We ran GGA-PBE on TeO2 [P43212] (remark: without LO-TO splitting) and found that its highest zone-center phonon frequency is 727 cm-1. As measured, TeO2 (P43212) has a highest zone-centre phonon of 786 cm⁻¹ (single crystal, 85 K, Raman scattering). We ran GGA-PBE on GaAlAsSb [P3m1] (remark: without LO-TO splitting) and found that its highest zone-center phonon frequency is 343 cm-1. When CsSnF3 [Pm-3m] is calculated with GGA-PBE (remark: without LO-TO splitting), the highest zone-center phonon frequency is 110 cm-1. When WMoS4 [P-6m2] (at 1 GPa) is calculated with GFN1-xTB (tight binding) (remark: without LO-TO splitting), the highest zone-center phonon frequency is 448 cm-1. We ran GGA-PBE on Mg4ZrN4 [P-43m] (remark: without LO-TO splitting) and found that its highest zone-center phonon frequency is 646 cm-1. When Ga2AlAs3 [Imm2] (-0.8% biaxial strain in the (001) plane) is calculated with GGA-PBEsol (remark: without LO-TO splitting), the highest zone-center phonon frequency is 361 cm-1. When FeSi-type CoSi is calculated with PET-MAD-S 1.6 (machine-learned potential) (remark: without LO-TO splitting), the highest zone-center phonon frequency is 440 cm-1. In the lab, CoSi (P213) shows a highest zone-centre phonon of 420 cm⁻¹ (single crystal, infrared reflectivity). We ran r²SCAN on B20 CoGe [P213] (at 2 GPa) (remark: without LO-TO splitting) and found that its highest zone-center phonon frequency is 304 cm-1. We ran SevenNet-0 (machine-learned potential) on Pb2HfZrO6 [P4/mmm] (remark: without LO-TO splitting) and found that its highest zone-center phonon frequency is 737 cm-1. When InGaO3 [R-3] (+2% biaxial strain in (0001), no Poisson relaxation) is calculated with GGA-PBE (remark: without LO-TO splitting), the highest zone-center phonon frequency is 571 cm-1. When CaY6Li [P-6m2] is calculated with PET-OMAD-S (machine-learned potential) (remark: without LO-TO splitting), the highest zone-center phonon frequency is 264 cm-1. When Ge3Si [P-4m2] (sheared by +4.5% between the [100] and [001] axes) is calculated with GGA-PBEsol (remark: without LO-TO splitting), the highest zone-center phonon frequency is 401 cm-1. When SrCu2O2 [I41/amd] is calculated with GGA-PBE (remark: without LO-TO splitting), the highest zone-center phonon frequency is 579 cm-1. We ran PET-OMat-S (machine-learned potential) on Ga3Al3P2N4 [Cm] (remark: without LO-TO splitting) and found that its highest zone-center phonon frequency is 628 cm-1. We ran RPBE on InBiF4 [Cmmm] (remark: without LO-TO splitting) and found that its highest zone-center phonon frequency is 401 cm-1. We ran GGA-PBEsol on Mg4SnSiO8 [P3m1] (uniaxial strain ε = +1% along [0001]) (remark: without LO-TO splitting) and found that its highest zone-center phonon frequency is 880 cm-1. We ran EAM (force field) on Cu2Al3 [P-3m1] (biaxial ε_∥ = -0.8%, (0001) plane) (remark: without LO-TO splitting) and found that its highest zone-center phonon frequency is 307 cm-1. When hcp Cu [P63/mmc] (biaxial ε_∥ = -1.2%, (11-20) plane) is calculated with PET-OMat-S (machine-learned potential) (remark: without LO-TO splitting), the highest zone-center phonon frequency is 257 cm-1. We ran GGA-PBEsol on HfSi3O8 [Fmm2] (remark: without LO-TO splitting) and found that its highest zone-center phonon frequency is 1179 cm-1. When Ta2Mo [Fmmm] is calculated with EAM (force field) (remark: without LO-TO splitting), the highest zone-center phonon frequency is 208 cm-1. When In2Sc4BN7 [Imm2] is calculated with MACE-MPA-0 (machine-learned potential) (remark: without LO-TO splitting), the highest zone-center phonon frequency is 622 cm-1. We ran LDA on cubic ZrN (biaxial ε_∥ = +3%, (001) plane) (remark: without LO-TO splitting) and found that its highest zone-center phonon frequency is 535 cm-1. We ran PET-MAD-S 1.6 (machine-learned potential) on TiSi [Cmmm] (remark: without LO-TO splitting) and found that its highest zone-center phonon frequency is 364 cm-1. We ran LDA on Ga-I (uniaxial strain ε = +1% along [010]) (remark: without LO-TO splitting) and found that its highest zone-center phonon frequency is 243 cm-1. Experiment gives unstrained Ga (Cmce) a highest zone-centre phonon of 246 cm⁻¹ (Raman scattering). We ran SevenNet-0 (machine-learned potential) on a two-dimensional (2D) nanosheet of BO2N (remark: without LO-TO splitting) and found that its highest zone-center phonon frequency is 1043 cm-1. When wurtzite AlP (+2% biaxial strain in (0001), no Poisson relaxation) is calculated with r²SCAN (remark: without LO-TO splitting), the highest zone-center phonon frequency is 419 cm-1. We ran MACE-MPA-0 (machine-learned potential) on InBNP [P3m1] (remark: without LO-TO splitting) and found that its highest zone-center phonon frequency is 549 cm-1. We ran r2SCAN+rVV10 on SbBP2 [P-3m1] (remark: without LO-TO splitting) and found that its highest zone-center phonon frequency is 801 cm-1. We ran GGA-PBEsol on InSn [Pm-3m] (remark: without LO-TO splitting) and found that its highest zone-center phonon frequency is 90 cm-1. We ran GGA-PBE on wurtzite AlN [P63mc] (remark: without LO-TO splitting) and found that its highest zone-center phonon frequency is 707 cm-1. Experimentally, AlN (F-43m) has a highest zone-centre phonon of 646 cm⁻¹ (film, infrared spectroscopic ellipsometry). When Fe3Pt2Co3 [P-4m2] is calculated with PET-OMat-S (machine-learned potential) (remark: without LO-TO splitting), the highest zone-center phonon frequency is 243 cm-1. We ran PBE+D3(BJ) on zinc-blende GaP (remark: without LO-TO splitting) and found that its highest zone-center phonon frequency is 357 cm-1. In experiments on it, the highest zone-centre phonon is 364.8 cm⁻¹ (far-infrared ellipsometry).